Simulation summary

[DFT-HSE06] Ge2Ir2LaMg(10-10) (space group P-3m1, no. 164), 7.5 Å slab (remark: doubtful: it includes the strain energy of another functional's geometry): surface formation energy = 1.65 J/m²
[DFT-HSE06] HfPdZn4 (space group P6/mmm, no. 191), Li_{Zn} defect, site fraction 1/24: substitution energy = 0.18 eV
[DFT-HSE06] NiO6Y2Zn(11-20) (space group R-3, no. 148), 10.9 Å slab: avg. NN distance r_NN = 1.932 Å, height difference between the highest and lowest nuclei in the film = 10.07 Å, minimum nearest-neighbour distance = 1.769 Å
[DFT-PBEsol] CoFeTa4 (space group I422, no. 97), neutral Ta_{Fe} defect, vs. pure elements, 24 atoms/cell: formation energy E_f = 2.50 eV
[DFT-PBEsol] ordered Cu2SiTe0.5Se2.5 (space group P1, no. 1): mixing energy relative to Cu2SiSe3 and Cu2SiTe3 in the Cc structure = 14.06 meV atom⁻¹
[vdW-DF2] ThIr2Ge2 (space group P4/nmm), neutral Th vacancy, 40-atom cell, from the pure elements (remark: doubtful: it includes the strain energy of another functional's geometry): formation energy E_f = 2.72 eV
[DFT-r2SCAN] C8Si5W3 (space group Pm, no. 6), neutral V_{C} defect (site 8 of 8), simulation box of 64 atoms: average outward breathing displacement of the defect's nearest neighbours = -0.130 Å, maximum host-atom displacement Δr_max = 0.313 Å
[DFT-HSE06] AgInMg2S4 (space group I-42m, no. 121), Sb_{Mg} defect, site fraction 1/10 (remark: doubtful: the moment doesn't fit the electron count, so bands are partly filled on this k-mesh): calculated largest energy gap near the Fermi level = 2.206 eV, calculated energy gap between occupied and unoccupied states = 0.000 eV, total spin moment m_s of the cell = 0.750 μB, largest atomic spin magnetic moment = 0.223 μB
[r2SCAN+rVV10] CaNi3CuB (space group P6/mmm), Au substituting for Cu, 1 in 6: density of electronic states g(E) within roughly 0.4 eV on either side of the Fermi level = 0.357 states/eV per atom
[r2SCAN+D3(BJ)] LiO2RbZn(100) (space group C2/m, no. 12), 14.3 Å slab: ionization potential (IP) = 2.82 eV
[rSCAN] ordered Mg0.5Zn0.5Si0.5Ge0.5O3 (space group Cm, no. 8) (remark: doubtful: it includes the strain energy of another functional's geometry): heat of formation = -2.25 eV per atom
[PET-OMat-S (machine-learned potential)] AuCoIn3 (space group P3m1, no. 156), Sn_{In} defect (9-fold site), site fraction 1/18: substitution energy = 0.03 eV
[DFT (LDA)] Ag2MgSe4Te (space group Imma, no. 74), In_{Mg} defect, site fraction 1/4 (remark: doubtful: it includes the strain energy of another functional's geometry): substitution energy = 1.02 eV
[DFT-PBEsol] D022 tantalum trialuminide, Sb_{Ta} defect, site fraction 1/9: substitution energy = 4.01 eV
[DFT-r2SCAN] MgO3Zn2 (space group I-4m2, no. 119): cell parameter a = 3.236 Å, unit-cell parameter c = 13.56 Å
[DFT-PBEsol] Heusler AlCu2Sc, neutral Cu_{Al} defect, vs. pure elements, 32 atoms/cell: formation energy E_f = 1.31 eV
[optPBE-vdW] Cu3OTi3 (space group Fd-3m, no. 227), C_{O} defect, site fraction 1/4: density of electronic states g(E) within roughly 0.4 eV on either side of the Fermi level = 0.907 states/eV per atom
[optB86b-vdW] PbTe, (11-20) film, about 11 Å thick, with Hg for the outermost Pb: conduction band minimum below the vacuum level = 4.73 eV
[DFT-r2SCAN] CdPbRb2 (space group Cmcm, no. 63): cell parameter a = 11.48 Å, cell parameter along the b axis = 8.874 Å, unit-cell parameter c = 6.765 Å
[HSEsol] Ga2GeO5 (space group Pnnm, no. 58), Cd_{Ga} defect (6-fold site), site fraction 1/8: calculated energy gap between occupied and unoccupied states = 0.000 eV
[r2SCAN+D3(BJ)] MoS4Ti (space group Cm, no. 8): density of electronic states g(E) within roughly 0.4 eV on either side of the Fermi level = 0.307 states/eV per atom
[DFT-PBEsol] TaTi2C2Si (space group P-3m1), neutral C interstitial, 48-atom cell, from the pure elements: formation energy E_f = 0.85 eV
[DFT-PBEsol] Fe5PdPt4(110) (space group P4/mmm, no. 123), 7.6 Å slab: work function = 5.02 eV
[DFT-HSE06] magnesium telluride (MgTe) (space group Cmc2_1, no. 36): calculated E_g = 3.30 eV [measured: MgTe (phase not stated): band gap = 3.49 eV]
[HISS] CaGe2PdRu (space group I-4m2, no. 119), In_{Pd} defect, site fraction 1/5: density of electronic states g(E) within roughly 0.4 eV on either side of the Fermi level = 0.313 states/eV per atom
[N12] Ti2PtPdIn2 (space group P-6m2), Ga substituting for In (next to 3 Pd, 2 Pt and 6 Ti), 1 in 12: density of electronic states g(E) within roughly 0.4 eV on either side of the Fermi level = 0.804 states/eV per atom
[DFT-r2SCAN] Mn2ZnC (space group R-3m), Ge substituting for C, 1 in 7: cell parameter a = 2.931 Å, unit-cell parameter c = 19.29 Å, average distance from the dopant site to its 6 nearest neighbors = 2.294 Å, volume change per atom = 6.029 %
[DFT-HSE06] CaCoS2O8 (space group C2/m), neutral H interstitial, 36-atom cell (remark: doubtful): calculated largest energy gap near the Fermi level = 2.800 eV
[HISS] bismuth cuprate (Bi2CuO4) (space group P4/ncc, no. 130) (remark: not the ground state): calculated largest energy gap near the Fermi level = 3.269 eV, calculated energy gap between occupied and unoccupied states = 3.269 eV, largest atomic spin magnetic moment = 0.741 μB [measured: band gap = 1.75 eV, ordered moment = 0.93 μB (for Cu, 1.5 K, neutron powder diffraction)]
[DFT-r2SCAN] Zr2Zn3 (space group P4/mbm), neutral Zn-on-Zr antisite, 30-atom cell, Zr-rich: formation energy E_f = 2.18 eV
[MACE-MPA-0 (machine-learned potential)] Nb3Ni2 (space group I4/mmm): mean atomic volume = 15.3 Å³/atom
[DFT-PBEsol] Pb2SSe (space group P4/nmm): mean atomic volume = 27.1 Å³/atom